First-principles data

rhombohedral Mg2GeZn2O5 [No. 160], on the lattice of Mg2CdZn2O5 / GGA-PBEsol / theoretical energy band gap: 0.50 eV
monoclinic BaAs2P [No. 12] / LDA (remark: doubtful: the gap is so narrow that the bands may be crossed or inverted) / theoretical energy band gap: 0.11 eV
NaCl-type SnSe / LDA / isotropic shear modulus μ (Hill approximation): 32.79 GPa / VRH-averaged elastic modulus E: 83.93 GPa / C11: 159.8 GPa / C12: 15.46 GPa / C44: 18.10 GPa / polycrystalline Poisson's ratio ν (Hill average): 0.280 [measured: SnSe (Pnma): shear modulus = 9.7 GPa (ultrasonic pulse echo); SnSe (α, Pnma): Young's modulus = 39 GPa, Poisson's ratio = 0.22]
MgAgAs-type TiPtGe, +3% biaxial strain in the (110) plane / r²SCAN / wavenumber of the lowest-lying optical phonon at the Brillouin zone centre (negative if imaginary): 176.0 cm-1 / mean high-frequency relative permittivity: 18.36 / long-wavelength index of refraction (isotropic average): 4.285
tetragonal AgGaTe2 [No. 122] / optB88-vdW (remark: doubtful: the gap is so narrow that the bands may be crossed or inverted) / theoretical energy band gap: 0.06 eV [measured: band gap = 1.32 eV]
MoVTe4 [P-6m2], -4.5% uniaxial strain along [1-100] / HSE / magnetization M: 0.17 Bohr magnetons per atom
monoclinic Cu2SiS3 [Cc], -1.5% biaxial strain in the (001) plane / GGA-PBEsol (remark: without LO-TO splitting) / maximum zone-center phonon frequency (no LO-TO splitting): 554 cm-1
Sr2SCl2 [R-3m] / HSE06+D3 (remark: without LO-TO splitting) / maximum zone-center phonon frequency (no LO-TO splitting): 241 cm-1
hexagonal Hf4AlAsN2 [No. 187] / r²SCAN / e-ph resistivity at 300 K (I ∥ ab): 33.46 μΩ·cm / c-axis electron-phonon resistivity at 300 K: 50.03 μΩ·cm / λep: 0.408 / conduction-electron mean free path at 300 K: 6.239 nm
tetragonal MgBeSn2As4 [No. 82] / r²SCAN / volume: 24.8 Å³ per atom
rhombohedral LaCo2Al [No. 166], on the lattice of LaPd2Al / HSE12s (remark: doubtful) / wavenumber of the lowest-lying optical phonon at the Brillouin zone centre (negative if imaginary): 94.41 cm-1
tetragonal ordered W0.75Mo0.25 [No. 129], on the lattice of Ta3Mo / r²SCAN / electron-phonon resistivity at 300 K: 8.8 μΩ·cm
monoclinic MgGeP2O8 [No. 12] / LDA (remark: doubtful) / directionally averaged hole effective mass (harmonic mean): 1.826 m_e
tetragonal Ti3Pt2Al [No. 123] / PET-OMat-S (machine-learned potential) / bulk modulus K: 152 GPa
CuAuSn2Sb2 [P-4m2] / MGGAC / theoretical energy band gap: 0.00 eV
trigonal Au4Ge4Bi3Sb [No. 156] / r²SCAN / volumetric mass density: 10.93 g/cm^3 / mean nearest-neighbour distance: 2.697 Å / length of lattice vector a: 8.038 Å / c-axis lattice parameter: 4.961 Å / average distance d_avg from Bi to the 6 nearest atoms: 3.006 Å / average distance d_avg from Sb to the 6 nearest atoms: 2.945 Å